{"compound": "SSb₂Y₃", "space_group": "P3̄m1, #164", "method": "r2SCAN+SOC", "volume [Å³ per atom]": 26.8}
{"compound": "α-Ti", "space_group": "P6₃/mmc, #194", "method": "DFT-LDA", "volume [Å³ per atom]": 16.2, "experiment": "volume = 17.66 Å³/atom (diffraction)"}